DFT results

[GW (G₀W₀@PBE)] In2O2ClBr (Pmm2): theoretical minimum vertical band gap = 3.874 eV
[HSE03] zincblende HfC (remark: doubtful: the step to a band edge, which was taken from another method's bands, may not hold here): theoretical minimum vertical band gap = 0.778 eV
[GGA-PBE] Ta2VNbO10 (Amm2): theoretical minimum vertical band gap = 1.924 eV
[GGA-PBE] Na2BaMgPNO8 (P3), uniaxial strain ∥ [11-20]: +1.2%: theoretical minimum vertical band gap = 4.476 eV
[HSE] NaYAsBr (R3m), +1% isotropic strain within the (0001) plane: theoretical minimum vertical band gap = 2.959 eV
[rev-vdW-DF2] GeTiO3 (R-3), -3% isotropic strain within the (0001) plane (remark: doubtful): theoretical minimum vertical band gap = 1.574 eV
[HSE] C3Si (P3m1): theoretical minimum vertical band gap = 4.535 eV
[r²SCAN] zincblende SiGe: theoretical minimum vertical band gap = 2.149 eV
[HSE] KSbO3 (Pnma): theoretical minimum vertical band gap = 0.793 eV
[PBE0+D3(BJ)] BaCaHf2O6 (Pm): theoretical minimum vertical band gap = 6.218 eV
[GGA-PBE] wurtzite AlSb (P6_3mc), P = 0.5 GPa: theoretical minimum vertical band gap = 0.953 eV [measured: AlSb (zincblende, F-43m) at ambient pressure: smallest direct gap 2.22 eV (298 K, electroreflectance)]
[r²SCAN] MgZn4O5 (R-3m), -1.5% isotropic strain within the (0001) plane: theoretical minimum vertical band gap = 2.099 eV [measured: Zn0.8Mg0.2O (alloy, Fm-3m): smallest direct gap 4.73 eV (film, abstract says band gap)]
[GGA-PBEsol] Cs2CuBiF6 (P4/mmm) (remark: doubtful: the gap is so narrow that the bands may be crossed or inverted): theoretical minimum vertical band gap = 0.120 eV
[PBEsol+D3] InGa2Al3N6 (P3m1), -0.8% isotropic strain within the (11-20) plane: theoretical minimum vertical band gap = 1.182 eV
[rSCAN] Sn4GeSeTe4 (R3m): theoretical minimum vertical band gap = 0.221 eV
[HSE06@PBE] monoclinic AlNbO4, uniaxial strain ∥ [100]: +1%: theoretical minimum vertical band gap = 5.862 eV
[GGA-PBE] AlGa2N3 (Cmc2_1), uniaxially strained by +3.6% along [010], zero transverse strain: theoretical minimum vertical band gap = 2.381 eV [measured: AlGa2N3 (alloy, P63mc): band gap 4.09 eV (film, photoluminescence peak)]
[HSE06@PBE] GeSn2N4 (P2_1/m), uniaxial strain ∥ [001]: -2%: theoretical minimum vertical band gap = 1.867 eV
[GW (G₀W₀@PBE)] rhombohedral perovskite KNbO3, uniaxial strain ∥ [0001]: +2%: theoretical minimum vertical band gap = 4.965 eV
[HSE06@PBE] HfZrI8 (P2): theoretical minimum vertical band gap = 2.917 eV
[PBEsol0] WMoS4 (P-6m2): theoretical minimum vertical band gap = 2.629 eV [measured: WMoS4 (alloy, P63/mmc): smallest direct gap 1.92 eV (80 K, reflectance)]
[GW (G₀W₀@PBE)] Na3CaYSe4 (P-43m): theoretical minimum vertical band gap = 4.157 eV
[B3LYP] CdMg4O5 (I-4m2), +1.6% isotropic strain within the (001) plane: theoretical minimum vertical band gap = 3.775 eV
[r²SCAN] In5P4As (I-4m2), (001)-plane biaxial strain: +1.5%, cell clamped out of plane: theoretical minimum vertical band gap = 0.619 eV
[GGA-PBE] CdZn4Te5 (I-4m2), +1% isotropic strain within the (001) plane: theoretical minimum vertical band gap = 0.870 eV
[HSE06@PBE] AlSbO4 (P3_121), -3% isotropic strain within the (0001) plane: theoretical minimum vertical band gap = 4.473 eV
[GGA-PBE] InGaAl5As7 (Cm), uniaxially strained by +2% along [010], zero transverse strain: theoretical minimum vertical band gap = 0.943 eV
[HSE] alpha-quartz GeO2 (P3121): theoretical minimum vertical band gap = 5.160 eV [measured: band gap 6.6 eV (hexagonal, quartz type)]
[HSE] ScGe2SbTe5 (P3m1): theoretical minimum vertical band gap = 0.670 eV
[PBE0@PBE] demicheleite-(Cl) (BiSCl) (Pnma), -1.5% biaxial strain in the (001) plane: theoretical minimum vertical band gap = 3.288 eV [measured: unstrained BiSCl (Pnma): band gap 1.9 eV (powder)]
[GLLB-SC] AuAsSn2O6 (Pmm2): theoretical minimum vertical band gap = 1.831 eV
[HSE06@PBE] Mg5ZnO6 (C2/m), -1.2% uniaxial strain along [100]: theoretical minimum vertical band gap = 5.825 eV